Calculated properties

Q: What does GLLB-SC give for ScGaO3 (space group R3c) (-3% [0001] uniaxial strain, lateral dimensions fixed)?
A: The calculated band gap is 6.75 eV.

Q: What does HSE06@PBE give for Nb2O5 (space group I4/mmm) (under an applied pressure of 1.5 GPa)?
A: The calculated band gap is 2.92 eV.
When Nb2O5 (phase not stated) at ambient pressure is measured, the band gap is 3.4 eV (approximate).

Task: estimate the GW (G0W0 from LDA) result for 2H-SnS2 (space group P-3m1) (+1.6% biaxial strain in the (0001) plane).
Answer: calculated band gap 1.91 eV
Measurements on unstrained SnS2 (P-3m1) find a band gap of 2.2 eV (298 K, direct).

Task: estimate the HSE06@PBE result for Na3LiNb4O12 (space group C2) (-1.5% (001) biaxial strain).
Answer: calculated band gap 5.81 eV

Q: What does mBJ give for Pb2ZrTiO6 (space group P4mm)?
A: The calculated band gap is 3.06 eV.

Q: What does HSE06@PBE give for WMoS2Se2 (space group Pm) (+3% (001) biaxial strain)?
A: The calculated band gap is 0.91 eV.
As measured, WMoS2Se2 (alloy, P63/mmc) has an optical gap of 1.74 eV (nanostructure, UV-Vis absorbance).

Q: What does GW (G0W0 from PBE) give for ScBN2 (space group P3m1)?
A: The calculated band gap is 2.81 eV.

Task: estimate the GGA-PBEsol result for Zr3GeO8 (space group Pmmm).
Answer: calculated band gap 1.12 eV

Task: estimate the r2SCANh result for HfTiO4 (space group P21/c).
Answer: calculated band gap 3.46 eV
As measured, HfTiO4 (orthorhombic, Pbcn) has an optical gap of 3.42 eV (nanostructure, nanocrystalline sputtered film, allowed indirect transition, optical transmission).

Q: What does GGA-PBEsol give for Ti2NbN3 (space group Pmmn)?
A: The calculated band gap is 0.00 eV.

Q: What does PW91 give for Fe2P (space group Fm-3m)?
A: The calculated band gap is 0.00 eV.
Experimentally, Fe2P (P-62m) has a band gap of 0 eV (metallic, no gap).

Q: What does GGA-PBE give for KGaCuAs2 (space group P-4m2)?
A: The calculated band gap is 0.00 eV.